Task: estimate the PBEsol result for CuNa2F4 (space group P21/c, No. 14).
Answer: a-axis lattice constant 3.302 Å, unit cell dimension b 9.216 Å, c-axis length 5.631 Å, crystal density 3.600 g/cm³, mean nearest-neighbour distance 2.017 Å and lattice angle β of the conventional cell 92.81 °
Experiment gives it a = 3.267 Å (single crystal, single-crystal X-ray diffraction, on the paper's own axes).

Q: What does PBEsol give for Ga2NP (space group P3m1, No. 156)?
A: The a-axis lattice constant is 3.503 Å and the c-axis length is 5.841 Å.

Q: What does PBEsol give for P substituting for Si in epsilon-FeSi (space group P213) (6.25% P)?
A: The a-axis lattice constant is 4.420 Å, the doped-site bond distance d_avg, averaged over the 13 nearest neighbours is 2.537 Å and the lattice volume change on a per-atom basis is -0.197 %.

Task: estimate the r2SCAN result for hafnium incorporated on the lithium sublattice (HfLi) in Ga3Li (space group Pm-3m, No. 221) (on 1 of 8 sublattice sites).
Answer: a-axis lattice constant 4.006 Å, doped-site bond distance d_avg, averaged over the 12 nearest neighbours 2.885 Å and lattice volume change on a per-atom basis 0.225 %

Q: What does PBE give for iron incorporated on the molybdenum sublattice (FeMo) (site 3 of 3) in Al2Mo3Ti3C4 (space group P3m1, No. 156) (on 1 of 12 sublattice sites)?
A: The a-axis lattice constant is 3.023 Å, the c-axis length is 18.57 Å, the doped-site bond distance d_avg, averaged over the 3 nearest neighbours is 1.989 Å and the lattice volume change on a per-atom basis is -0.545 %.

Task: estimate the PBEsol result for S substituting for Se in In2Fe2CSe (space group P4mm) (1 in 4).
Answer: a-axis lattice constant 3.561 Å, c-axis length 8.108 Å, doped-site bond distance d_avg, averaged over the 4 nearest neighbours 2.185 Å and lattice volume change on a per-atom basis -0.995 %

Q: What does r2SCAN give for LaIrSi3 (space group I4mm)?
A: The a-axis lattice constant is 4.287 Å and the c-axis length is 9.871 Å.
In the lab, LaIrSi3 (I4mm) shows a = 4.278, c = 9.831 Å (BaNiSn3 type, powder x-ray diffraction).

Q: What does r2SCAN give for In2AlAsSb2 (space group F222)?
A: The a-axis lattice constant is 3.159 Å, the unit cell dimension b is 7.838 Å, the c-axis length is 23.89 Å, the crystal density is 6.457 g/cm³, the mean nearest-neighbour distance is 2.801 Å and the average distance from In to its 6 nearest neighbors is 3.029 Å.